When Li2BiNbO6 [R3] is calculated with DFT (PBE), the formation energy per atom is -1.9 eV atom⁻¹.
We ran MACE-MPA-0 (machine-learned potential) on ErTlSeTe [R3m] and found that its formation energy per atom is -1.2 eV atom⁻¹.
When yttrium tantalate [I-4m2] is calculated with MACE-MPA-0 (machine-learned potential), the formation energy per atom is -3.4 eV atom⁻¹. As measured, YTaO4 (M' monoclinic, P2/c) has a formation enthalpy of -2067 kJ/mol (powder, 298 K, oxide melt solution calorimetry with literature oxide enthalpies).
We ran DFT (PBEsol) on Ag3Cu3SnGe [Pmm2] and found that its formation energy per atom is 0.1 eV atom⁻¹.
When Cu2CdSnO4 [P-31m] is calculated with MACE-MPA-0 (machine-learned potential), the formation energy per atom is -1.1 eV atom⁻¹.
When ordered HgSe0.8Te0.2 [I-4m2] is calculated with DFT (LDA), the formation energy per atom is -0.2 eV atom⁻¹.
When LaScB2S6 [R-3] is calculated with MACE-MPA-0 (machine-learned potential), the formation energy per atom is -1.2 eV atom⁻¹.
We ran PBE+U on Cu2MnF4 [P4_122] and found that its formation energy per atom is -1.9 eV atom⁻¹.
When CaGa2H2 [P-3m1] is calculated with PET-OMat-S (machine-learned potential), the formation energy per atom is -0.4 eV atom⁻¹.
We ran PBEsol+D4 on wurtzite aluminum antimonide [P6_3mc] and found that its formation energy per atom is -0.1 eV atom⁻¹. Experimentally, AlSb (sphalerite, F-43m) has a formation enthalpy of -12.44 kcal/mol (298 K, extrapolated from 800 K with constant ΔCp, solid-electrolyte emf).
When hexagonal lanthana [P-3m1] is calculated with DFT (PBE), the formation energy per atom is -3.4 eV atom⁻¹. In experiments on La2O3 (P-3m1), the formation enthalpy is -1793.7 kJ/mol (A-type hexagonal).
We ran TPSS on RhPt2Pd2Au3 [P2/m] (remark: doubtful: it includes the strain energy of another functional's geometry) and found that its formation energy per atom is 0.0 eV atom⁻¹.
When KScTi2O6 [Pmm2] is calculated with SevenNet-0 (machine-learned potential), the formation energy per atom is -3.0 eV atom⁻¹.
We ran DFT (LDA) on TaCoCuAl [Pmm2] and found that its formation energy per atom is -0.1 eV atom⁻¹.
We ran RPBE on Cu6GaBi [P-6m2] (remark: doubtful: it includes the strain energy of another functional's geometry) and found that its formation energy per atom is 0.1 eV atom⁻¹.
We ran PBEsol+D3 on K2Li2OI2 [I4/mmm] and found that its formation energy per atom is -1.6 eV atom⁻¹.